Calculated properties

compound  space group  system  observed  functional  remark  result
monoclinic Al1 N6 Sc4 Y1  C2  -  -  PET-OMAD-S (machine-learned potential)  -  formation energy from the elements -1.83 eV per atom
triclinic S1 Se5  P1  uniaxial strain ∥ [001]: +2%, transverse dimensions constant  -  r2SCAN+D3(BJ)  -  mean nearest-neighbour distance 2.307 angstrom; shortest S nearest-neighbour distance 2.232 angstrom; longest S–neighbour distance in the first coordination sphere 2.238 angstrom
orthorhombic Ag1 Cu1 Ir1  Imm2  pressurized to 3 GPa  -  PET-OMat-S (machine-learned potential)  -  mean atomic volume 14.6 Å^3/atom
monoclinic Pt3 Si4 Ti1  Pm  -  -  PET-MAD-S 1.6 (machine-learned potential)  -  GH 62.34 GPa; polycrystalline Young's modulus (Hill) 164.5 GPa; polycrystalline Poisson's ratio ν (Hill average) 0.320; polycrystalline longitudinal elastic wave velocity vl 4.808 km s⁻¹; isotropic aggregate VS 2.476 km s⁻¹; elastic Debye temperature θD 333.1 K
R-phase BiFeO₃  -  pressurized to 3 GPa  BiFeO3 (R3c) at ambient pressure: volume = 12.46 Å³/atom (298 K, diffraction)  PET-OMat-S (machine-learned potential)  -  mean atomic volume 12.6 Å^3/atom
cubic As1 Li3  Fm3̄m  -  -  PBE+D3  without LO-TO splitting  highest phonon wavenumber at q = 0 (without LO–TO splitting) 405 cm-1
Ag2CuSn  Pm  -  -  PBE  -  mean density of states in a window of roughly ±0.2 eV centred on EF 0.272 states/eV per atom
trigonal Mo1 S1 Te1  P3m1  -  -  LDA  -  mean density of states in a window of roughly ±0.4 eV centred on EF 0.112 states/eV per atom
tetragonal ordered Ge₀.₂Si₀.₈C  I4̄  uniaxially strained by -2% along [110]  -  LDA  -  calculated lowest direct band-gap energy E_dir 1.826 eV
orthorhombic O3 W1  Cmcm  uniaxially strained by +3.6% along [001]  unstrained O3 W1 (P21/c): electron mass = 0.9 m_e (298 K, approximate value)  TPSS  -  me* 0.31 m₀
trigonal Cd2 Hg1 Te3  P3m1  [11̄00], [112̄0] shear strain component = +0.75%  -  PBEsol  doubtful: the gap is so narrow that the bands may be crossed or inverted  calculated lowest direct band-gap energy E_dir 0.030 eV
orthorhombic Mn2 O9 Sr4 V2  Fmmm  -  -  PBE+U  -  formation energy from the elements -2.61 eV per atom
hexagonal In1 Te1  P6₃/mmc  -  -  r2SCAN+rVV10  -  elastic stiffness constant C13 9.57 GPa; elastic stiffness constant C33 30.09 GPa; elastic stiffness constant C44 8.43 GPa
monoclinic Co1 Ni4 Si4 Zr3  Pm  -  -  PBEsol  -  crystallographic density Dx 6.888 g/cm3; mean nearest-neighbour distance 2.387 angstrom; a 6.202 angstrom; cell parameter along the b axis 3.737 angstrom; c-axis lattice parameter 7.077 angstrom; lattice parameter β (conventional cell) 92.56 °
monoclinic Mo1 S3 Se3 W2  Cm  under biaxial strain of +0.8% in the (001) plane  -  PBE+D3(BJ)  -  longest Se–neighbour distance in the first coordination sphere 2.534 angstrom; ε⊥ (normal to the (001) plane) -0.214 %
Nb2TiMoO8  Cm  -  -  LDA  not the ground state; doubtful: it includes the strain energy of another functional's geometry  formation energy from the elements -2.73 eV per atom